DFT results

PBE run on MnTe2Zn (space group R-3m, no. 166), +2.4% [0001] uniaxial strain finished: density of states within about 0.2 eV of the Fermi level = 0.494 states/eV per atom, mean Fermi velocity = 4.984 10⁵ m/s, spin polarisation near the Fermi level = 1.20 %, largest spin moment on one atom = 3.631 μB
PBE+D3(BJ) run on PtSSe3V (space group P3m1, no. 156), [1-100]–[0001] shear strain: +4.5% finished: net moment = 0.2 μB per atom
PBEsol run on β-quartz silicon(IV) oxide, +0.75% [1-100] uniaxial strain finished: mean electron mass = 0.52 electron masses [experiment: SiO2 (amorphous): electron mass 0.5 m_e (film, tunnelling effective mass, thermally grown thin oxide, Fowler-Nordheim tunnelling)]
PBEsol run on willemite-II trisilicon tetranitride (space group I-43d, no. 220) (remark: doubtful) finished: hole mass (harmonic mean over directions) = 1.319 m_e
rev-vdW-DF2 run on Ge8SSe7 (space group Pm, no. 6), +2.4% [010] uniaxial strain, lateral dimensions fixed finished: mean distance to the nearest neighbour = 2.557 Å, shortest distance from Se to its first shell of neighbours = 2.571 Å, longest distance from Se to its first shell of neighbours = 2.632 Å
r2SCAN run on Sb2GaAs3 (space group P3m1) (remark: doubtful: it includes the strain energy of another functional's geometry) finished: energy of formation = 0.0 eV per atom
PBE run on lead pyrotantalate (space group Fd-3m, no. 227), using the Cd2Ta2O7 cell parameters finished: theoretical band gap = 1.4 eV
TPSS run on N2NiPb2 (space group I4/mmm, no. 139) finished: density of states within about 0.2 eV of the Fermi level = 0.741 states/eV per atom
HSE06 run on Co3GaSnS2 (space group R-3m) (remark: doubtful: the step to a band edge, which was taken from another method's bands, may not hold here) finished: theoretical band gap = 0.6 eV
LDA run on HfNbS4, two-dimensional structure, -2% equibiaxial in-plane strain finished: work function = 5.7 eV
SevenNet-0 (machine-learned potential) run on Li2BeSiO4 (space group C2221), -1% biaxial strain in the (001) plane finished: volume = 9 Å³ per atom [experiment: unstrained Li2BeSiO4 (Pc): volume 8.88 Å³/atom (diffraction)]
PBEsol run on Br2HNaZn (space group Pmmm, no. 47) finished: volume = 19 Å³ per atom
SevenNet-0 (machine-learned potential) run on Co4Fe5Pt (space group P4/mmm, no. 123) (remark: doubtful: it relaxed to a cell whose proportions differ from the given one's by over 8%) finished: elastic constant C44 = 79.88 GPa, Poisson's ratio (Hill average) = 0.293, longitudinal speed of sound in a polycrystal = 3.995 km/s, transverse speed of sound in a polycrystal = 2.162 km/s, elastic Debye temperature = 315.7 K
PBEsol run on As2K2Sn (space group Ibam, no. 72) finished: volume = 33 Å³ per atom
PBE run on Al3Cu3Pt2 (space group P-6m2, no. 187) finished: density of states within about 0.2 eV of the Fermi level = 0.446 states/eV per atom
PBEsol run on SnSSe, sheet, +2% biaxial strain in its plane finished: energy relative to the unstrained cell = 8.005 meV/atom, mean in-plane stress, positive in tension = 1.564 N/m